{"formula": "KLaRuO₄", "sg": "I4mm", "case": "(001) biaxial strain, ε = +4.5%", "xc": "revPBE", "electronic density of states at the Fermi level N(EF) [states/eV per atom]": 1.067, "strain energy Es [meV/atom]": 38.13, "average of the two in-plane principal stresses (tension taken as positive) [GPa]": 7.834}
{"formula": "Na₂TiMoO₆", "sg": "R3", "xc": "DFT-PBEsol", "E_f [eV per atom]": -2.35}
{"formula": "hP12-WB2", "sg": "P63/mmc", "xc": "MACE-MPA-0 (machine-learned potential)", "elastic stiffness coefficient c44 [GPa]": 157.5, "Poisson's ratio νH in the Hill approximation": 0.258, "isotropic aggregate VP [km s⁻¹]": 6.879, "speed of sound (shear waves, polycrystal) [km s⁻¹]": 3.926, "Debye characteristic temperature from elastic data [K]": 617.5}
{"formula": "Mg₄Ga₂O₇", "sg": "P6₃/mmc", "xc": "SevenNet-l3i5 (machine-learned potential)", "softest optical mode frequency at q = 0 (negative if unstable) [1/cm]": 32.78}
{"formula": "Mo₅Ag₂", "sg": "Fmmm", "xc": "EAM (force field)", "B0 [GPa]": 188}
{"formula": "Gd₂GaAlO₆", "sg": "R3̄", "xc": "DFT-PBE", "net magnetization [Bohr magnetons per atom]": 1.40}
{"formula": "LuBi₂O₄Br", "sg": "P4/mmm", "xc": "DFT-PBE", "calculated density [g cm⁻³]": 8.751, "mean nearest-neighbour distance [Å]": 2.417, "lattice parameter along the a axis [Å]": 3.872, "length of lattice vector c [Å]": 9.324, "⟨d⟩ from the Lu site to its 8 NNs [Å]": 2.352, "measured": "a = 3.841, c = 9.12 Å (diffraction)"}
{"formula": "Pd", "xc": "DFT-PBE", "B0 [GPa]": 169, "measured": "bulk modulus 181 GPa"}
{"formula": "2H-SiC", "sg": "P6₃mc", "case": "initially wurtzite", "xc": "DFT (LDA)", "cell volume per atom [Å3/atom]": 10.2, "measured": "volume 10.34 Å³/atom (diffraction)"}
{"formula": "Sr2HfZrO6", "sg": "I4/m", "case": "-1.5% biaxial strain in the (001) plane", "xc": "DFT (LDA)", "calculated energy band gap [eV]": 3.79}
{"formula": "ZrSn₃C₄", "sg": "P4̄3m", "case": "+1.5% [001] uniaxial strain, lateral dimensions fixed", "xc": "DFT-PBEsol", "low-frequency dielectric constant": 16.4}
{"formula": "spinel Y₂CdSe₄", "xc": "DFT-PBE", "calculated density [g cm⁻³]": 4.899, "mean nearest-neighbour distance [Å]": 2.748, "lattice parameter along the a axis [Å]": 11.80, "⟨d⟩ from the Cd site to its 4 NNs [Å]": 2.699, "measured": "a = 11.65 Å (spinel)"}